First-principles data

Q: What does GGA-PBEsol give for V₂PdAgS₄ (P312, trigonal)?
A: The atomic volume is 15.7 Å3/atom.

Measurements on unstrained Al (Fm-3m) find a volume of 16.41 Å³/atom (diffraction).
Task: estimate the DFT-LDA result for dhcp aluminum (under biaxial strain of +1.5% in the (0001) plane).
Answer: atomic volume 16.2 Å3/atom